{"formula": "Tl₂PdCl₄", "sg": "P4/mmm", "xc": "DFT-PBEsol", "cell volume per atom [Å³ per atom]": 29.4, "lab value": "volume 31.39 Å³/atom (diffraction)"}
{"formula": "CdZn₃S₂Se₂", "sg": "Cmm2", "xc": "SevenNet-0+D3(BJ) (machine-learned potential)", "cell volume per atom [Å³ per atom]": 22.4}
{"formula": "Ti₃Co₃Si₂Ge", "sg": "P6̄", "case": "-1% biaxial strain in the (0001) plane", "xc": "CHGNet 0.3.0 (machine-learned potential)", "cell volume per atom [Å³ per atom]": 13.3}
{"formula": "half-Heusler TiPtGe", "sg": "F4̄3m", "xc": "DFT-PBEsol", "cell volume per atom [Å³ per atom]": 17.3}
{"formula": "Y₂Ag₂MgSn", "sg": "P3m1", "xc": "PET-OMat-S (machine-learned potential)", "cell volume per atom [Å³ per atom]": 24.3}
{"formula": "InSbSe₂Te", "sg": "R3m", "xc": "PBEsol+D3(BJ)", "cell volume per atom [Å³ per atom]": 25.7}
{"formula": "PbCdS₂", "sg": "Cm", "xc": "DFT (LDA)", "cell volume per atom [Å³ per atom]": 22.2}
{"formula": "ZrSiCSn", "sg": "Pmm2", "xc": "PET-OMat-S (machine-learned potential)", "cell volume per atom [Å³ per atom]": 18.8}
{"formula": "Sr₂NbRuO₆", "sg": "C2/m", "xc": "MACE-MPA-0 (machine-learned potential)", "cell volume per atom [Å³ per atom]": 13.1}
{"formula": "Zr₃CN", "sg": "R3̄", "xc": "PET-OMat-S (machine-learned potential)", "cell volume per atom [Å³ per atom]": 15.0}
{"formula": "Cs₂AlGaS₄", "sg": "C2", "xc": "MS2", "cell volume per atom [Å³ per atom]": 31.5}
{"formula": "NiSn₄", "sg": "Ccce", "xc": "MACE-MPA-0 (machine-learned potential)", "cell volume per atom [Å³ per atom]": 23.3}
{"formula": "L10 NiFe", "case": "+1.5% uniaxial strain along [100]", "xc": "optB88-vdW", "cell volume per atom [Å³ per atom]": 11.3, "lab value": "unstrained NiFe (P4/mmm): volume 11.49 Å³/atom (diffraction)"}
{"formula": "PbSi₃C₂Ge₂", "sg": "Cmm2", "case": "-1% uniaxial strain along [001]", "xc": "DFT (r2SCAN)", "cell volume per atom [Å³ per atom]": 16.8}
{"formula": "PdPt₃", "sg": "Pm3̄m", "xc": "EAM (force field)", "cell volume per atom [Å³ per atom]": 14.9}
{"formula": "HfTiO4", "sg": "Pc", "xc": "DFT-PBEsol", "cell volume per atom [Å³ per atom]": 10.5}